TiSi (space group Fm-3m, No. 225) by r2SCAN → DOS near E_F (about ±0.2 eV) 0.241 states/eV per atom, Fermi velocity averaged over the Fermi surface 3.708 10⁵ m/s
Al2Cu3Ni3 (space group P-4m2, No. 115), (110) plane strained biaxially by -1.5% by PET-OMat-S (machine-learned potential) → E(ε) − E(0) 4.392 meV/atom, average in-plane stress (σ_xx + σ_yy)/2 (tensile > 0) -4.011 GPa
In2TeSe, 2D slab, isotropic in-plane strain of -1% by r2SCAN → calculated direct band gap 1.759 eV
rock-salt SnTe (space group Fm-3m), at 1.5 GPa by PBEsol → calculated band-gap energy 0.00 eV; vs measured: SnTe (NaCl type, Fm-3m) at ambient pressure: band gap = 0.18 eV (at L)
cubic TiSrO3, (001) plane strained biaxially by +0.75% by PBEsol → average electron effective mass 0.54 m₀; vs measured: TiSrO3 (Pm-3m): electron mass = 1.8 mₑ (roughly, a density-of-states mass, at light doping, below 9 K, from the electronic specific heat, on Nb-doped single crystals)
Mo4Te7S (space group Cm, No. 8), (001) in-plane biaxial strain of +3%, no out-of-plane cell relaxation by GLLB-SC → calculated direct band gap 0.959 eV
TiGeO4 (space group F-43m), on the lattice of SiGeO4 by PBEsol → average electron effective mass 3.58 m₀
CuGaCl4 (space group Cmmm), at 2 GPa by PBEsol (remark: doubtful: the gap is so narrow that the bands may be inverted) → average electron effective mass 0.48 m₀